How well do first-principles methods describe hexagonal LaBr3?

Lattice constant c: calculated: revPBE+D3 4.506 Å; revTPSS 4.502 Å; PBEsol 4.45 Å; PBE0 4.501 Å; r2SCAN+rVV10 4.509 Å; r2SCAN0 4.505 Å; HSE06 4.501 Å; PBE 4.498 Å; HSEsol 4.453 Å; AM05 4.456 Å; r2SCAN 4.51 Å; rev-vdW-DF2 4.504 Å; vdW-DF-cx 4.48 Å; LDA 4.418 Å | measured: 4.512 Å (diffraction)